PBE predicts that a neutral O vacancy (site 1 of 3) in ZrTi3O8 (C222) (36-atom cell) (remark: doubtful: the moment doesn't fit the electron count, so bands are partly filled on this k-mesh) has a net spin magnetisation per cell of 1.333 μB and a maximum site-projected spin moment of 0.121 μB.
r2SCAN gives V_Hf^{0} (site 2 of 2) in SnHf2SiO8 (Imm2) (24-atom cell) a net spin magnetisation per cell of 4 μB and a maximum site-projected spin moment of 0.401 μB.
PBE+D3(BJ) gives V_Se^{0} (site 2 of 3) in Ga8Te3Se3S2 (P3m1) (48-atom cell, from the pure elements) an E_form of 3.1 eV.
PBEsol predicts that a (110) film of NiAl (about 8 Å thick, with Si for the outermost Al) has an electron work function of 5.0 eV.
r2SCAN gives V_As^{0} (site 2 of 2) in Ga2Al2SbAs3 (Amm2) (48-atom cell, from the pure elements) an E_form of 4.1 eV.
PBEsol gives the CdMnZnTe3(010) surface (Imm2) (6.6 Å film) an average nearest-neighbour interatomic distance of 2.654 Å, a film thickness (nucleus to nucleus) of 4.873 Å and a shortest interatomic distance of 2.595 Å.
PET-OMat-S (machine-learned potential) gives Hf2Nb4C5 (C2) an average volume per atom of 13 Å^3/atom.
PBE gives the 2H-silicon carbide(10-10) surface (13.3 Å film, hydrogen-capped) (remark: doubtful: it includes the strain energy of another functional's geometry) an excess energy per unit surface area vs. the bulk and free H2 molecules of -0.104 J/m².
PBEsol gives the Rh2CdPb3(110) surface (Fmm2) (10.0 Å film) an electron work function of 4.1 eV.
PBEsol predicts that the (11-20) surface of CoRhAl (P3m1) (4.0 Å film) has a surface energy per unit area of 2.2 J/m².
PBEsol gives the PtPdTe4(010) surface (C2/m) (6.1 Å film) a surface energy per unit area of 0.8 J/m².
HSE06 predicts that a (001) slab of strontianite (strontium carbonate) (Pnma) (12.7 Å film) has a VBM depth below vacuum of 5.8 eV.
PBE+D3(BJ) predicts that CsNiCl3-type cesium cadmium bromide has a calculated widest DOS gap near the Fermi level EF of 2.962 eV and a calculated E_gap (HOMO-LUMO) of 2.962 eV. As measured, it has an optical gap of 4.1 eV (experimental value quoted from earlier work).
PW91 predicts that the wurtzite cadmium telluride(10-10) surface (P63mc) (15.9 Å film) has a VBM depth below vacuum of 5.3 eV. When CdTe (phase not stated) is measured, the ionisation energy is 5.78 eV (photothreshold).
HSE06@PBE gives the CsRbGa2S4(100) surface (C2) (17.7 Å film) a calculated Eg of 3.6 eV.
vdW-DF2 predicts that Ta_Sn^{0} (site 1 of 2) in TaSn3Se8 (P2/m) (24-atom cell) has a density of states within about 0.4 eV of the Fermi energy of 0.333 states/eV per atom.